DFT results

Task: estimate the BLYP result for tetragonal Zr2GeSiS2 (space group P-4m2) (remark: without LO-TO splitting).
Answer: top optical phonon 282 cm⁻¹

Task: estimate the PBE result for orthorhombic ZnCdSSe (space group Pmm2) (ε_biax = +2% in the (010) plane) (remark: without LO-TO splitting).
Answer: top optical phonon 247 cm⁻¹

Task: estimate the PBEsol result for cubic In4Sb3P (space group P-43m) (remark: without LO-TO splitting).
Answer: top optical phonon 274 cm⁻¹

Q: What does Stillinger-Weber (force field) give for tetragonal Cd3SSe2 (space group I-4m2) (remark: without LO-TO splitting)?
A: The top optical phonon is 367 cm⁻¹.

Q: What does PBEsol give for zinc-blende InAs (space group F-43m) (ε_biax = -4.5% in the (001) plane) (remark: without LO-TO splitting)?
A: The top optical phonon is 225 cm⁻¹.
As measured, unstrained InAs (zinc blende, F-43m) has a highest zone-centre phonon of 218.7 cm⁻¹ (300 K, micro-Raman backscattering).

Q: What does r2SCAN give for ScInN2 (space group P4/mmm) (+2% uniaxial strain along [001]) (remark: without LO-TO splitting)?
A: The top optical phonon is 495 cm⁻¹.

Task: estimate the PET-OMAD-S (machine-learned potential) result for LuAlP2 (space group P3m1) (remark: without LO-TO splitting).
Answer: top optical phonon 406 cm⁻¹

Task: estimate the PET-OMat-S (machine-learned potential) result for orthorhombic TaWN2 (tantalum tungsten nitride) (space group Pmm2) (ε_biax = +1% in the (010) plane) (remark: without LO-TO splitting).
Answer: top optical phonon 573 cm⁻¹

Task: estimate the PBE result for tetragonal SnCO4 (space group I-4) (ε_biax = -1.2% in the (001) plane) (remark: without LO-TO splitting).
Answer: top optical phonon 949 cm⁻¹

Q: What does MACE-MPA-0 (machine-learned potential) give for tetragonal Hg2GaAlS4 (mercury gallium aluminum sulfide) (space group I-4) (remark: doubtful: it relaxed to a cell whose proportions differ from the given one's by over 8%; without LO-TO splitting)?
A: The top optical phonon is 402 cm⁻¹.

Task: estimate the PBEsol result for InAgO (space group P4/mmm) (remark: without LO-TO splitting).
Answer: top optical phonon 357 cm⁻¹

Q: What does SevenNet-0 (machine-learned potential) give for Ge8S2Se3Te3 (space group Pmm2) (remark: without LO-TO splitting)?
A: The top optical phonon is 238 cm⁻¹.

Q: What does vdW-DF-C09 give for SrHgCl3 (space group R3c) (remark: without LO-TO splitting)?
A: The top optical phonon is 200 cm⁻¹.

Q: What does PBEsol give for monoclinic HfTiSe4 (hafnium titanium selenide) (space group Pc) (remark: without LO-TO splitting)?
A: The top optical phonon is 294 cm⁻¹.

Q: What does MACE-MPA-0 (machine-learned potential) give for SnSb2S2Te2 (space group I-4m2) (remark: without LO-TO splitting)?
A: The top optical phonon is 221 cm⁻¹.

Task: estimate the PBE result for cubic CdTe (ε_biax = +2% in the (111) plane) (remark: without LO-TO splitting).
Answer: top optical phonon 128 cm⁻¹
Experiment gives unstrained CdTe (F-43m) a highest zone-centre phonon of 141 cm⁻¹ (Raman scattering).

Task: estimate the PBEsol result for wurtzite BeSe (space group P63mc) (+3% biaxial strain in the (0001) plane) (remark: without LO-TO splitting).
Answer: top optical phonon 545 cm⁻¹
Experiment gives BeSe (F-43m) a highest zone-centre phonon of 501 cm⁻¹ (film, Raman scattering).

Task: estimate the MEAM (force field) result for hexagonal close-packed Ti (+1.5% uniaxial deformation along [1-100]) (remark: without LO-TO splitting).
Answer: top optical phonon 256 cm⁻¹

Q: What does PBE give for rock-salt BaTe (space group Fm-3m) (remark: without LO-TO splitting)?
A: The top optical phonon is 89 cm⁻¹.

Task: estimate the r2SCAN result for NiCu2Hg (space group P4/mmm) (remark: without LO-TO splitting).
Answer: top optical phonon 217 cm⁻¹

Task: estimate the LDA result for a sheet of ScTeCl (+3.6% uniaxial strain in its plane, at right angles to a shortest lattice vector) (remark: without LO-TO splitting).
Answer: top optical phonon 454 cm⁻¹

Task: estimate the GFN1-xTB (tight binding) result for InAlP2 (space group P-4m2) (remark: without LO-TO splitting).
Answer: top optical phonon 368 cm⁻¹

Task: estimate the PET-OMAD-S (machine-learned potential) result for tetragonal Ag-Zn-Mg compound Ag6ZnMg (space group P4/mmm) (remark: without LO-TO splitting).
Answer: top optical phonon 233 cm⁻¹

Task: estimate the PBEsol result for ZnBi2TiO6 (space group R3) (remark: without LO-TO splitting).
Answer: top optical phonon 672 cm⁻¹